Within r2SCAN meta-GGA, Mn3Al4Si3N10 (C2) is found to have a ΔEf of -1.23 eV/atom.

Within r2SCAN+rVV10, rubidium tetrachlorochromate(II) (Cmce) is found to have a ΔEf of -1.99 eV/atom.

MgAsN (Pnma) was studied in r2SCAN meta-GGA, where its ΔEf equals -0.50 eV/atom.

Ba6Zn5Al2Si7 (barium zinc aluminum silicide) (P3m1) was studied in r2SCAN meta-GGA, where its ΔEf equals -0.37 eV/atom.

Within HSEsol, SrCaCdP2 (strontium calcium cadmium phosphide) (Cmc2_1) is found to have a ΔEf of -1.05 eV/atom.

Within r2SCAN+rVV10, Ba3Ag2Zn2Sb4 (barium silver zinc antimonide) (P-3m1) is found to have a ΔEf of -0.77 eV/atom.

Cr3Hf2Ta2O12 (chromium hafnium tantalum oxide) (C2/m) was studied in DFT (PBE), where its ΔEf equals -2.54 eV/atom.

YAsTe (P4/nmm) was studied in r2SCAN+rVV10, where its ΔEf equals -1.34 eV/atom.

magnesium tetraboride (Pnma) was studied in r2SCAN meta-GGA, where its ΔEf equals -0.17 eV/atom. As measured, it has a formation enthalpy of -73.67 kJ/mol (calorimetry).

CaMg2Pt (Cmcm) was studied in r2SCAN meta-GGA, where its ΔEf equals -0.68 eV/atom.

Within r2SCAN meta-GGA, La4As3Te (R-3m) (NSP calculation) is found to have a ΔEf of -1.88 eV/atom.

KCuAu2S2 (potassium copper gold sulfide) (C2/m) was studied in r2SCAN meta-GGA, where its ΔEf equals -0.52 eV/atom.

Within DFT (PBE), ZrPdSb (Pnma) is found to have a ΔEf of -0.74 eV/atom.

Within r2SCAN meta-GGA, Cr3FeP4 (P21) is found to have a ΔEf of -0.49 eV/atom.

Li3YSb2 (lithium yttrium antimonide) (P-3m1) (NSP calculation) was studied in DFT (PBE), where its ΔEf equals -0.84 eV/atom.

Within DFT (PBE), TiCu3 (Pmmn) is found to have a ΔEf of -0.10 eV/atom.

Within r2SCAN meta-GGA, scandium borate (R32) is found to have a ΔEf of -3.21 eV/atom.

Within r2SCAN+rVV10, K2ZnI4 (Cmcm) is found to have a ΔEf of -1.21 eV/atom.

rubidium hexafluorophosphate (R-3) was studied in r2SCAN meta-GGA, where its ΔEf equals -3.03 eV/atom.

LaTaN2I2 (P2/m) was studied in r2SCAN+rVV10, where its ΔEf equals -1.36 eV/atom.

LuUO4 (I41/amd) was studied in r2SCAN meta-GGA, where its ΔEf equals -3.73 eV/atom.

Within r2SCAN+rVV10, Mn2O3(OH) (Pmn21) is found to have a ΔEf of -1.86 eV/atom.

iodine pentoxide (Cc) was studied in r2SCAN+D4, where its ΔEf equals -0.23 eV/atom. When I2O5 (P21/c) is measured, the formation enthalpy is -158.1 kJ/mol, or -0.2341 eV/atom.

Sc2Rh3Ge (P63/mmc) was studied in r2SCAN meta-GGA, where its ΔEf equals -0.91 eV/atom.